- cubic Co₆BSnPb (F4̄3m): PBEsol volume 11.8 Å³/atom
- orthorhombic NiMn₅ (Amm2): r2SCAN lattice constant a 3.937 Å, lattice constant b 2.449 Å, lattice constant c 12.91 Å, density 8.891 g/cm³, mean distance to the nearest neighbour 2.414 Å, shortest distance from Mn to its first shell of neighbours 2.402 Å
- rhombohedral Bi₂ZnTe (R3m): HSE06+D3(BJ) volume 31.7 Å³/atom
- triclinic AlGaZnSe₂TeS (P1): evGW@r²SCAN calculated smallest direct gap 2.919 eV
- orthorhombic Co₅Hf (Cmmm): PBEsol lowest optical phonon at the zone centre (negative if imaginary) 111.5 cm⁻¹
- orthorhombic Bi₄Cu₂Ba (Cmmm), -1.6% biaxial strain in the (010) plane: r²SCAN+D3(BJ) volume 27.5 Å³/atom
- Pt2Ni3In4 (P3m1): r²SCAN+rVV10 energy of formation -0.27 eV/atom
- trigonal ScAgSe₂ (P3m1): HSE06 calculated band gap 2.12 eV
- tetragonal CoRh₂MgC (P4/mmm): MS2 volume 12.3 Å³/atom
- half-Heusler PbNiTi (F4̄3m): PET-OMat-S+D3(BJ) (machine-learned potential) volume 17.7 Å³/atom
- cadmium germanium diphosphide chalcopyrite, I-42d order: PBEsol volume 22.1 Å³/atom; vs measured: CdGeP2 (I-42d): volume 22.15 Å³/atom (diffraction)
- tetragonal PbZn₂Se₄ (I4̄): mBJ mean electron mass 0.17 m_e